silver niobium nitride AgNb31N32 in Pm-3m; DFT-r2SCAN; V/N 10.8 Å3/atom
titanium tantalum tin carbide TiTaSnC in P63mc; DFT-r2SCAN; V/N 15.1 Å3/atom
zirconium gold nitride Zr3AuN in Cmcm; DFT-r2SCAN; V/N 17.6 Å3/atom
Zr5Ti7O24 in Pc; r2SCAN+rVV10; V/N 10.6 Å3/atom
scandium indium oxide Sc4In2O in I4/mmm; DFT-r2SCAN; V/N 20.5 Å3/atom
Na3LaTa4O12F2 in R-3m; DFT-r2SCAN; V/N 13.0 Å3/atom
Ga2AlAsTe3 in Cm; DFT-r2SCAN; V/N 28.9 Å3/atom
PbDy4Te3 in Cmmm; r2SCAN+rVV10; V/N 29.2 Å3/atom
Cu2MgSiSe2S2 in C2; DFT-r2SCAN; V/N 20.2 Å3/atom
intermetallic Sc2Rh3Ga in R-3m; DFT-r2SCAN; V/N 16.2 Å3/atom
Fe13Ti7O30 in P1; r2SCAN+U; V/N 10.5 Å3/atom
Ce3AsS3 in P213; DFT-r2SCAN; V/N 24.1 Å3/atom
KNaLaNbO5 in P4/nmm; DFT-HSE06; V/N 15.5 Å3/atom [measured: volume = 15.55 Å³/atom (diffraction)]
intermetallic Gd3Ni2Ga9 in Immm; DFT-r2SCAN; V/N 17.6 Å3/atom
Ba4As4Se11 in Pnnm; r2SCAN+rVV10; V/N 28.8 Å3/atom
Li2ZnSiO4 in Pc; DFT-HSE06; V/N 10.2 Å3/atom
iron gallium germanide Fe3GaGe2 in P6/mmm; DFT-r2SCAN; V/N 14.5 Å3/atom
HfTeSe in P3m1; r2SCAN+rVV10; V/N 28.1 Å3/atom
titanium gallium bismuth phosphide TiGa15Bi8P8 in C2; r2SCAN+rVV10; V/N 25.1 Å3/atom
TCP (Ca3(PO4)2) in R-3m, no spin; DFT-r2SCAN; V/N 11.4 Å3/atom [measured: Ca3(PO4)2 (R-3m): volume = 11.42 Å³/atom (diffraction)]
LaCuOTe in P21/m, no spin; DFT-r2SCAN; V/N 20.5 Å3/atom
scandium aluminum germanide ScAl2Ge in I4/mmm; r2SCAN+rVV10; V/N 17.2 Å3/atom
BiGa15Te8Se32 in I-4; HSEsol; V/N 25.8 Å3/atom
strontium gallium oxide Sr3Ga2O6 in I4/mmm; r2SCAN+U; V/N 13.6 Å3/atom
intermetallic ErFe2Co3 in P6/mmm; DFT-r2SCAN; V/N 13.9 Å3/atom
iridium osmium telluride Ir2OsTe8 in P-1; r2SCAN+rVV10; V/N 24.4 Å3/atom
zirconium carbide Zr6C5 in C2/m; DFT-PBEsol; V/N 13.9 Å3/atom
TaNbV in Fmm2; DFT-r2SCAN; V/N 16.8 Å3/atom
manganese vanadium oxide MnV2O5 in Cmcm; DFT-HSE06; V/N 11.3 Å3/atom
Ba12V4O19 in C2/m; DFT-r2SCAN; V/N 17.9 Å3/atom
intermetallic Fe2Pt3Al in Cmmm; DFT-r2SCAN; V/N 14.1 Å3/atom
lithium zirconium selenide LiZr4Se8 in R-3m; DFT-r2SCAN; V/N 25.1 Å3/atom